Simulation summary

According to r2SCAN+rVV10, orthorhombic Ag$_{2}$RaGeS$_{4}$ in No. 40 has a theoretical density of 5.36 g/cm³, an energy relative to the most stable decomposition products of 20 meV/atom and an E$_{coh}$ of 3.94 eV atom⁻¹. At the r2SCAN meta-GGA level, triclinic Mg$_{2}$BiLuO$_{6}$ in No. 2 shows a bulk modulus B of 121 GPa. At the r2SCAN meta-GGA level, the (151) surface of SrAl3 in Cmcm shows a specific surface energy of 0.9 J/m². In experiments on K2SrTa2O7 (I4/mmm), the optical gap is 3.8 eV (roughly, at an unstated temperature, by diffuse reflectance, on a powder). According to HSE06 hybrid DFT, K2SrTa2O7 in I4/mmm has a theoretical smallest direct gap of 4.10 eV and a theoretical E$_{gap}$ with SO coupling of 3.61 eV.